DFT results

NiCuAl2 (P4/mmm); GGA-PBE; ρ_calc: 5.768 g/cc; mean nearest-neighbor separation: 2.525 Å; lattice parameter a: 2.927 Å; cell parameter along the c axis: 5.919 Å; Ni–neighbour distance averaged over the 8 closest atoms: 2.506 Å
ZrTiN2 (zirconium titanium nitride) (P-6m2, No. 187), 1/1 SL; GGA-PBE; ρ_calc: 6.369 g/cc; mean nearest-neighbor separation: 2.199 Å; lattice parameter a: 3.077 Å; cell parameter along the c axis: 5.313 Å; Zr–neighbour distance averaged over the 6 closest atoms: 2.258 Å; Ti–neighbour distance averaged over the 6 closest atoms: 2.179 Å
SrScSi4 (strontium scandium silicide) (I-4m2, No. 119); GGA-PBEsol; ρ_calc: 3.456 g/cc; mean nearest-neighbor separation: 2.523 Å; lattice parameter a: 4.216 Å; cell parameter along the c axis: 13.24 Å; Sc–neighbour distance averaged over the 12 closest atoms: 3.116 Å
HfTiN (hafnium titanium nitride) (P-421m, No. 113), 2/2 SL; GGA-PBE; ρ_calc: 9.453 g/cc; mean nearest-neighbor separation: 2.121 Å; lattice parameter a: 5.175 Å; cell parameter along the c axis: 6.306 Å; Ti–neighbour distance averaged over the 3 closest atoms: 2.137 Å; Hf–neighbour distance averaged over the 3 closest atoms: 2.202 Å
GaAlIn2Sc2N6 (Cm, No. 8), 1/1 SL; GGA-PBE; ρ_calc: 5.024 g/cc; mean nearest-neighbor separation: 2.005 Å; lattice parameter a: 5.937 Å; unit cell dimension b: 10.34 Å; cell parameter along the c axis: 5.388 Å; cell angle beta (conventional cell): 90.21 deg
YScAl2N4 (yttrium scandium aluminum nitride) (Cm, No. 8); r²SCAN; ρ_calc: 4.605 g/cc; mean nearest-neighbor separation: 2.058 Å; lattice parameter a: 10.28 Å; unit cell dimension b: 3.076 Å; cell parameter along the c axis: 5.611 Å; cell angle beta (conventional cell): 97.57 deg
fluorite-type CoSi2 (Fm-3m); GGA-PBE; ρ_calc: 4.965 g/cc; mean nearest-neighbor separation: 2.321 Å; lattice parameter a: 5.360 Å; Co–neighbour distance averaged over the 8 closest atoms: 2.321 Å; vs experimental value: density = 4.95 g/cm³ (cubic), a = 5.36 Å (fluorite, 298 K)
CdHgZn2S4 (cadmium mercury zinc sulfide) (P3m1, No. 156), 1/1 SL; GGA-PBEsol; ρ_calc: 5.391 g/cc; mean nearest-neighbor separation: 2.375 Å; lattice parameter a: 3.940 Å; cell parameter along the c axis: 13.10 Å; Cd–neighbour distance averaged over the 4 closest atoms: 2.488 Å; Hg–neighbour distance averaged over the 4 closest atoms: 2.516 Å
2H-CuAlO2 (P63/mmc); GGA-PBEsol; ρ_calc: 5.127 g/cc; mean nearest-neighbor separation: 1.868 Å; lattice parameter a: 2.850 Å; cell parameter along the c axis: 11.29 Å; Al–neighbour distance averaged over the 6 closest atoms: 1.908 Å; vs experimental value: a = 2.858, c = 11.293 Å (diffraction); CuAlO2 (delafossite, R-3m): density = 5.06 g/cm³
Ti4Si2PbGe (Pmmm, No. 47), 2/2 SL; GGA-PBE (remark: doubtful: the cells may differ in a second way, such as a distortion that only some of them made, so their differences needn't come from the stated change); ρ_calc: 6.364 g/cc; mean nearest-neighbor separation: 2.694 Å; lattice parameter a: 3.674 Å; unit cell dimension b: 3.847 Å; cell parameter along the c axis: 19.48 Å; Ge–neighbour distance averaged over the 12 closest atoms: 2.816 Å